Computed values

Y3PdZn3Ge2 (P-62m), (10-10) face, 17.8 Å thick film by r2SCAN → nearest-neighbor distance averaged over all atoms 2.726 Å, film thickness measured between the outermost atomic centers 16.79 Å, minimum atomic pair distance r_min 2.623 Å
SrLaFeSnO6 (Pc), zinc substitutional on iron (Zn_{Fe}), 1 out of 4 by r2SCAN+rVV10 (remark: not the ground state; doubtful: it includes the strain energy of another functional's geometry) → substitutional energy 1.33 eV
CoAg4Al3 (Pmm2), iron substitutional on cobalt (Fe_{Co}), 1 out of 4 by WC → density of electronic states g(E) within roughly 0.4 eV on either side of the Fermi level 0.463 states/eV per atom, spin polarisation near the Fermi level -17.76 %, total spin magnetic moment of the cell 3.271 μB, largest atomic spin magnetic moment 2.358 μB
CaAg2SnS4 (I-42m), (100) face, 6.1 Å thick film by HSE06 → nearest-neighbor distance averaged over all atoms 2.414 Å, film thickness measured between the outermost atomic centers 5.839 Å, minimum atomic pair distance r_min 2.374 Å
wurtz-stannite Cu2CdSiS4 by HSE06 → a 7.641 Å, lattice constant b 6.508 Å, cell parameter along the c axis 6.271 Å; vs measured: a = 7.6, b = 6.48, c = 6.25 Å (diffraction, on the paper's own axes)
Sc2Se2Te (Immm), (100) face, 7.8 Å thick film by HSEsol → calculated energy band gap 1.57 eV
Pd8AgGa2 (C2/m), (110) face, 3.8 Å thick film by r2SCAN+SOC (remark: doubtful: it includes the strain energy of another functional's geometry) → surface formation energy 1.59 J/m²
Ba6PtS5 (C2/m), (010) face, 6.7 Å thick film by rev-vdW-DF2 (remark: doubtful: it includes the strain energy of another functional's geometry) → surface formation energy 0.91 J/m²
In4AlGa7P6As6 (P1) by PBEsol → calculated energy band gap 0.31 eV
ordered Hf0.5Zr0.5Si (P4/mmm), (110) face, 8.0 Å thick film by r2SCAN (remark: doubtful) → density of electronic states g(E) within roughly 0.2 eV on either side of the Fermi level 0.302 states/eV per atom
Y5NiAu4 (P4/mmm) by r2SCAN → average volume per atom 22.3 Å³ per atom
V5WRu4 (P4/mmm), (110) face, 8.5 Å thick film by r2SCAN → work function φ 4.77 eV
TaPt2 (I4/mmm), (001) face, 4.2 Å thick film by PBEsol → work function φ 5.53 eV
Zr2CoNiGe2 (Pmc21) by LDA (remark: doubtful: it includes the strain energy of another functional's geometry) → ΔE_f -0.83 eV per atom
InGaSb2 (I-42d), Zn substituting for In, 1 in 8 by r2SCAN → calculated width of the largest electronic gap close to E_F 0.291 eV, calculated highest occupied to lowest unoccupied eigenvalue gap 0.000 eV; vs measured: undoped Ga0.5In0.5Sb (alloy, F-43m): band gap 0.43 eV
CrAlSe3 (P21/m), sheet, 1 layer by TASK → magnetic moment per atom 0.60 μB per atom